Calculations on intermetallic Sc3NiZn2 in P-3m1 with r²SCAN yield a cell volume per atom of 17.5 Å3/atom.
Calculations on SrSnSb2O8 in C2/m with SevenNet-l3i5 (machine-learned potential) yield a cell volume per atom of 16.4 Å3/atom.
Calculations on C7H9NO2S in P1 (+1.5% biaxial strain parallel to (100)) with r2SCAN+D3(BJ) yield a cell volume per atom of 9.6 Å3/atom. In experiments on unstrained C7H9NO2S (P1), the volume is 10.14 Å³/atom (295 K, diffraction).
With r²SCAN, we obtain for intermetallic CaScAl6 in P4/mmm (+3% biaxial strain parallel to (001)) a cell volume per atom of 19.1 Å3/atom.
With r²SCAN, we obtain for post-perovskite iron sesquioxide (-0.8% biaxial strain parallel to (001)) a cell volume per atom of 9.5 Å3/atom. In experiments on unstrained Fe2O3 (R-3c), the volume is 10.06 Å³/atom (diffraction).
Calculations on ordered MoS0.5Se1.5 in Pmm2 with PET-OMAD-S+D3(BJ) (machine-learned potential) yield a cell volume per atom of 18.1 Å3/atom.
Calculations on ordered CdS0.25Se0.5Te0.25 in Amm2 with GGA-PBEsol yield a cell volume per atom of 28.8 Å3/atom.
With rSCAN, we obtain for AlB2N2Sb in P3m1 a cell volume per atom of 11.4 Å3/atom.
With rVV10, we obtain for C4H10Br2CuN10 in P-1 (P = 2 GPa) a cell volume per atom of 10.0 Å3/atom. Experiment gives C4H10Br2CuN10 (P-1) at ambient pressure a volume of 11.06 Å³/atom (295 K, diffraction).
With HSE, we obtain for Ca2WSeO8 in P2/c a cell volume per atom of 12.9 Å3/atom.
With GGA-PBEsol, we obtain for ordered Zr0.75Ti0.25Sb0.5As0.5 in P-3m1 (P3m1 site ordering, fraction of unlike pairs = 5%) a cell volume per atom of 20.9 Å3/atom.
Calculations on Lu4SiSe3 in I4/mmm with GGA-PBEsol yield a cell volume per atom of 21.7 Å3/atom.
Calculations on ordered In0.8Al0.1Ga0.1As in Cm (+1% [010] uniaxial strain) with r²SCAN yield a cell volume per atom of 27.4 Å3/atom.
Calculations on C4H3BrN2 in P21/c (P = 2 GPa) with rVV10 yield a cell volume per atom of 10.9 Å3/atom. Measurements on C4H3BrN2 (P21/c) at ambient pressure find a volume of 12.61 Å³/atom (193 K, diffraction).
Calculations on the barium copper cadmium telluride Ba2Cu2Cd2Te5 in P1 (P = 1.5 GPa) with r²SCAN yield a cell volume per atom of 30.6 Å3/atom.
Calculations on intermetallic CrRuIrGa in R3m (-1% [1-100] uniaxial strain) with r²SCAN yield a cell volume per atom of 13.4 Å3/atom.